Calculated properties

We ran HSE06 on Cs2NaLaAs2 (P42/nmc) and found that its calculated least direct gap is 1.95 eV.

When CsVO<sub>3</sub> (caesium metavanadate) (No. 57) is calculated with PBE, the calculated least direct gap is 3.00 eV.

When BiOF (P1) is calculated with HSE06, the calculated least direct gap is 4.59 eV, the density is 6.54 g/cm³ and the energy above competing phases is 120 meV/atom. When BiOF (P4/nmm) is measured, the band gap is 3.4 eV. When BiOF (zavaritskite, P4/nmm) is measured, the density is 9 g/cm³ (measured specific gravity).

When SrCuSF (No. 129) is calculated with HSE06, the calculated least direct gap is 2.88 eV. When it is measured, the band gap is 3.1 eV.

When As<sub>4</sub>O<sub>4</sub>Cl<sub>12</sub> (No. 2) is calculated with r²SCAN+D4, the calculated least direct gap is 2.04 eV.

When RbPb2Br5 (Cmmm) is calculated with HSEsol, the calculated least direct gap is 2.54 eV, the calculated band gap with spin-orbit coupling is 1.73 eV, the density is 4.89 g/cm³ and the energy above competing phases is 63 meV/atom. Measurements on RbPb2Br5 (tetragonal (NH4)Pb2Br5 type, I4/mcm) find an optical gap of 3.36 eV (powder, 300 K, diffuse reflectance UV-Vis). Measurements on RbPb2Br5 (tetragonal layered, I4/mcm) find an optical gap of 3.51 eV (powder, optical absorption spectroscopy).

When the lead lutetium silver sulfide PbLuAgS<sub>3</sub> (No. 36) is calculated with HSE06, the calculated least direct gap is 2.54 eV.

When the potassium bismuth iron oxide KBi<sub>2</sub>FeO<sub>6</sub> (No. 146) is calculated with r²SCAN, the calculated least direct gap is 0.62 eV.

When the potassium copper zinc sulfide KCuZn<sub>2</sub>S<sub>3</sub> (No. 131) is calculated with HSE06, the calculated least direct gap is 1.71 eV.

When Sb<sub>2</sub>SeS<sub>2</sub> (No. 4) is calculated with HSE06, the calculated least direct gap is 1.62 eV. In experiments on Sb2SeS2 (alloy, Pnma), the band gap is 1.42 eV (film, optical transmission).

When ordered LiGa<sub>0.5</sub>Al<sub>0.5</sub>Se<sub>2</sub> (No. 82) is calculated with HSEsol, the calculated least direct gap is 3.58 eV, the density is 3.87 g/cm³ and the energy above competing phases is 1 meV/atom.

When the sodium nickel manganese chloride Na<sub>2</sub>NiMn<sub>4</sub>Cl<sub>13</sub> (No. 12) is calculated with r²SCAN+U, the calculated least direct gap is 0.05 eV.

When SrCuTeF (No. 129) is calculated with HSE06, the calculated least direct gap is 2.52 eV.

We ran HSE06 on the iron molybdenum oxide Fe<sub>3</sub>MoO<sub>6</sub> (No. 146) and found that its calculated least direct gap is 1.09 eV.

When the potassium copper gold bromide K<sub>2</sub>CuAuBr<sub>6</sub> (No. 14) is calculated with HSE06, the calculated least direct gap is 0.72 eV.

When the barium mercury selenide BaHgSe<sub>2</sub> (No. 12) is calculated with HSE06, the calculated least direct gap is 2.44 eV. When BaHgSe2 (Pmc21) is measured, the band gap is 1.56 eV (optical diffuse reflectance spectroscopy).

We ran HSE06 on LaCm<sub>3</sub>O<sub>6</sub> (No. 156) and found that its calculated least direct gap is 4.53 eV.

We ran HSE06 on the rubidium magnesium chromium fluoride Rb<sub>2</sub>MgCrF<sub>6</sub> (No. 123) and found that its calculated least direct gap is 3.49 eV and its density is 4.13 g/cm³.

When ScOBr (scandium oxybromide) (No. 59) is calculated with HSE06, the calculated least direct gap is 4.90 eV.

When SrAlSiH (P3m1) is calculated with r²SCAN, the calculated least direct gap is 1.50 eV.

We ran r²SCAN on the lithium palladium platinum oxide Li<sub>4</sub>PdPt<sub>2</sub>O<sub>8</sub> (No. 12) and found that its calculated least direct gap is 0.61 eV.

We ran HSE06 on the cesium silver tin arsenide Cs<sub>3</sub>Ag<sub>2</sub>SnAs<sub>3</sub> (No. 189) and found that its calculated least direct gap is 0.51 eV.

When LuCuMgS3 (Cmcm) is calculated with HSE06, the calculated least direct gap is 2.37 eV.

When the sodium manganese indium sulfide NaMnInS<sub>3</sub> (No. 63) is calculated with r²SCAN, the calculated least direct gap is 1.56 eV.

When CdAs<sub>2</sub>Te<sub>4</sub> (No. 166) is calculated with HSE06, the calculated least direct gap is 0.92 eV.

When LiPbOBr (No. 62) is calculated with r²SCAN, the calculated least direct gap is 2.91 eV.

When Sb<sub>2</sub>O<sub>3</sub> (antimony(III) oxide) (No. 45) is calculated with HSE06, the calculated least direct gap is 3.18 eV and the calculated band gap with spin-orbit coupling is 2.94 eV. Experiment gives Sb2O3 (Pccn) a band gap of 3.32 eV (powder, UV-Vis diffuse reflectance). Experiment gives Sb2O3 (senarmontite, Fd-3m) a band gap of 4.2 eV.

We ran HSE06 on the copper zinc aluminum telluride CuZn<sub>2</sub>AlTe<sub>4</sub> (No. 121) and found that its calculated least direct gap is 2.19 eV.

When Zn<sub>2</sub>Fe(CN)<sub>6</sub> (No. 162) is calculated with r²SCAN, the calculated least direct gap is 3.10 eV.

We ran HSE06 on Na2S (P63/mmc) and found that its calculated least direct gap is 2.75 eV.

We ran r²SCAN on Ag<sub>2</sub>GeS<sub>3</sub> (No. 9) and found that its calculated least direct gap is 1.47 eV. In the lab, Ag2GeS3 (Cmc21) shows a smallest direct gap of 2.13 eV (powder, UV-vis diffuse reflectance).

We ran HSE06 on Rb<sub>2</sub>K<sub>2</sub>O(O<sub>2</sub>) (No. 47) and found that its calculated least direct gap is 3.14 eV.